We ran LDA on Sr₂SnTiO₆ [Pmm2] and found that its calculated VBM–CBM gap is 2.13 eV. When Ga₆AlAs₇ [R3m] (+3% uniaxial strain along [1-100]) is calculated with PBEsol, the effective mass of electrons is 0.03 mₑ. When BaFe₂HfO₆ [R3] (-2% biaxial strain in the (10-10) plane) is calculated with PBE (remark: doubtful), the hole conductivity effective mass (directional harmonic mean) is 3.590 mₑ. When Ca₃LaTaAl₃O₁₂ [Amm2] (on the lattice of Sr3LaTaAl3O12) is calculated with PW91, the electronic DOS in a window of about ±0.4 eV centered on the Fermi energy is 0.247 states/eV per atom. We ran PBEsol on Pb2TiSiO6 [Fm-3m] and found that its bulk elastic modulus is 206 GPa. When Ga₂AlP₃ [Imm2] is calculated with PET-OMat-S (machine-learned potential), the bulk elastic modulus is 77 GPa. We ran PBE on ordered Si₀.₅Ge₂.₅N₄ [I4̄] (-1% biaxial strain in the (001) plane) and found that its effective mass of electrons is 0.24 mₑ. We ran r²SCAN+rVV10 on ordered In₀.₇₅Ga₀.₂₅P [P4̄3m] (remark: doubtful: it includes the strain energy of another functional's geometry) and found that its formation energy is -0.36 eV/atom. When SnZnO₂ [P4mm] (at 1 GPa) is calculated with PBE+D3(BJ), the V/N is 15.2 Å^3/atom. We ran PBE+U on Ba₂NiSeO₆ [Fm3̄m] and found that its formation energy is -2.04 eV/atom. As measured, Li (Im-3m) has a volume of 21.63 Å³/atom (293 K, diffraction). When lithium [Im3̄m] is calculated with PBE, the V/N is 20.3 Å^3/atom. When LaH2F [P6/mmm] (+1.6% uniaxial strain along [11-20]) is calculated with HSE06@PBE, the calculated smallest direct gap is 3.179 eV. We ran HSE06 on a sheet of CrFeBr6 (+1.6% biaxial strain in its plane) (remark: not the ground state) and found that its ionization energy is 7.67 eV. We ran PBE on GePtF6 [R-3m] and found that its V/N is 17.8 Å^3/atom. When ScInAlN3 [P3m1] (-2.25% biaxial strain in the (10-10) plane, other dimensions held) is calculated with LDA, the effective mass of electrons is 0.52 mₑ. When TaPd3 [Pm-3m] (on the lattice of TaRh3) is calculated with PET-OMat-S (machine-learned potential), the softest optical mode frequency at q = 0 (negative if unstable) is 113.0 cm^-1. We ran WC on EuPb₃ [P4/mmm] and found that its net magnetic moment μ is 0.00 μB/atom. When a freestanding sheet of ordered W₀.₅Mo₀.₅S₂ is calculated with MACE-MPA-0+D3(BJ) (machine-learned potential), the average in-plane Young's modulus of the sheet is 154.3 N/m. When IrPt₃Si₄ [Pm] is calculated with PBE, the min. Pt–1NN distance is 2.414 Å and the distance from platinum to the furthest atom in its first coordination sphere is 2.970 Å. When Nb₂MoRu₉ [P4/mmm] (-1.5% biaxial strain in the (110) plane) is calculated with r2SCAN, the lattice parameter a is 3.847 Å, the lattice constant c is 11.43 Å, the D_calc is 11.69 g/cc, the average nearest-neighbor distance ⟨dNN⟩ is 2.679 Å, the min. Mo–1NN distance is 2.672 Å and the distance from molybdenum to the furthest atom in its first coordination sphere is 2.755 Å. When defect chalcopyrite cadmium gallium selenide (-0.75% biaxial strain in the (110) plane) is calculated with PBE, the hole conductivity effective mass (directional harmonic mean) is 0.318 mₑ, the energy difference ΔE with respect to the unstrained lattice is 0.795 meV per atom and the mean in-plane stress σ∥ (positive = tensile) is -0.512 GPa. We ran PBE on CoNiSi₂ [Pmc2₁] (at 12 GPa) and found that its distance from nickel to the furthest atom in its first coordination sphere is 2.686 Å and its (V − V0)/V0 is -5.829 %. When Ir₂PtPdSi₄ [Pm] (-0.8% biaxial strain in the (001) plane) is calculated with r2SCAN, the V/N is 14.5 Å^3/atom. When TlNaCl₂ [P4/mmm] is calculated with PBE, the formation energy is -1.36 eV/atom.